Computed values

## La₅Ge₄ [C2/m]
DFT (r2SCAN) results
volume: 28.2 Å³ per atom
observed: La5Ge4 (Pnma): volume = 28.46 Å³/atom (diffraction)

## LaZn₄Ga₂ [Cmmm]
hybrid DFT (HSE06) results
density of states within about 0.2 eV of the Fermi level: 0.288 states/eV per atom
shear modulus (Hill average): 41.94 GPa
Young's modulus (Hill average): 105.5 GPa
Poisson's ratio (Hill average): 0.258
longitudinal speed of sound in a polycrystal: 4.308 km/s
transverse speed of sound in a polycrystal: 2.460 km/s

## Bi8Te3 [R-3m], -0.5% biaxial strain in the (0001) plane
GFN1-xTB (tight binding) results
energy relative to the unstrained cell: 0.346 meV/atom
mean in-plane stress, positive in tension: -0.329 GPa

## BaAg₂SiSe₄ [I4̄2m]
PET-MAD-S 1.6 (machine-learned potential) results
volume: 26.3 Å³ per atom

## Pb₂AlTaO₆ [P4/mmm]
DFT (r2SCAN) results
volume: 12.2 Å³ per atom

## FePd8Cu2 [C2/m], -1% biaxial strain in the (001) plane
DFT-PBEsol results
net moment: 0.45 μB per atom

## Mg₂Zn₂CdSe₄Te [Cm], R3m-type order, 20% pairs of dissimilar atoms
hybrid DFT (HSE06) results
remark: doubtful: it includes the strain energy of another functional's geometry
energy relative to the Cm order with 47% unlike pairs: 3.584 meV/atom

## La₄SbP₂Te [P2/m]
hybrid DFT (HSE06) results
bulk modulus: 68 GPa

## Ba₂FePtO₆ [Fm3̄m], biaxial ε_∥ = +1.6%, (110) plane
DFT (r2SCAN) results
net moment: 0.60 μB per atom

## MnW₃Co₈ [P4̄m2], in the unit cell of NbW₃Co₈
hybrid DFT (HSE06) results
density of states within about 0.4 eV of the Fermi level: 0.406 states/eV per atom
spin polarisation near the Fermi level: -34.25 %
largest spin moment on one atom: 4.093 μB

## CBrN [R3m]
DFT (LDA) results
hole mass (harmonic mean over directions): 1.327 m_e
shear modulus (Hill average): 9.02 GPa
Young's modulus (Hill average): 23.20 GPa
elastic constant C11: 18.26 GPa
elastic constant C12: 7.46 GPa

## monoclinic tetrathiafulvalene (C₆H₄S₄), at a pressure of 8 GPa
DFT (LDA) results
calculated band gap: 0.55 eV

## Sr₄PdCuZn₂ [P6̄]
DFT (r2SCAN) results
remark: doubtful
density of states within about 0.4 eV of the Fermi level: 0.690 states/eV per atom
energy relative to the P-6m2 order: 0.585 meV/atom

## ScAgCd2 [Fm-3m]
DFT (r2SCAN) results
density of states within about 0.2 eV of the Fermi level: 0.432 states/eV per atom
mean Fermi velocity: 5.864 10⁵ m/s
shear modulus (Hill average): 26.31 GPa
Young's modulus (Hill average): 71.17 GPa
elastic constant C11: 89.80 GPa
elastic constant C12: 75.88 GPa

## ScSi₂ (scandium disilicide) [I4/mmm]
RPA@r²SCAN results
energy of formation: -0.20 eV per atom

## C₈H₈O₂Se₂ [P1̄], in the unit cell of C₈H₈O₂S₂
HSE06+D3 results
calculated band gap: 1.76 eV